Computed values

monoclinic lithium magnesium lead oxide (Li4MgPbO4) in C2/m / MACE-MPA-0 (machine-learned potential) / bulk modulus K: 72 GPa
tetragonal ordered Si0.5Ge0.5 in I-4m2, +3% strain applied along the [110] axis / GFN1-xTB (tight binding) (remark: without LO-TO splitting) / highest-frequency Γ mode without LO–TO splitting: 425 cm-1 [experiment: Si0.5Ge0.5 (diamond-type random alloy, Fd-3m): highest zone-centre phonon 490 cm⁻¹ (film, 300 K, Raman scattering)]
orthorhombic barium lead hafnium oxide (BaPbHf2O6) in Pmm2 / DFT-PBEsol / theoretical E_g^dir: 3.672 eV
nickeline (NiAs) in P63/mmc / DFT (LDA) / heat of formation: -0.25 eV/atom [experiment: formation enthalpy -73.3 kJ/mol (298.15 K)]